Calculated properties

Q: What does r²SCAN give for tetragonal AgHg<sub>2</sub>TlTe<sub>4</sub> (silver mercury thallium telluride) (space group I-42m, #121)?
A: The volume is 35.4 Å³ per atom.

Task: estimate the GGA-PBEsol result for tetragonal SnHg<sub>2</sub>ZnTe<sub>4</sub> (tin mercury zinc telluride) (space group P-4m2, #115).
Answer: formation energy -0.12 eV per atom

Task: estimate the GGA-PBEsol result for TaO (space group R-3m).
Answer: lowest optical phonon at the zone centre (negative if imaginary) 165.0 cm⁻¹

Q: What does LDA give for L10 CoPt (space group P4/mmm)?
A: The net magnetic moment is 1.10 μB per atom.
When it is measured, the net moment is 1.2 μB/atom.

Task: estimate the GW (G0W0 from HSE06) result for rhombohedral KOsF<sub>6</sub> (potassium osmium fluoride) (space group R-3, #148).
Answer: calculated band gap 6.49 eV

Task: estimate the AM05 result for cubic BAs (P = 12 GPa).
Answer: static dielectric constant 9.8

Task: estimate the HSE result for monoclinic Hf<sub>2</sub>ZrS<sub>6</sub> (hafnium zirconium sulfide) (space group Cm, #8).
Answer: calculated band gap 1.83 eV

Task: estimate the PBEsol+DMFT result for tetragonal intermetallic CoNi<sub>2</sub> (space group I4/mmm, #139) ((001) in-plane biaxial strain of -0.5%).
Answer: largest lasting moment of a d shell in the paramagnet 1.091 μB, largest instantaneous moment of a d shell 1.688 μB and mass enhancement of the quasiparticles 2.465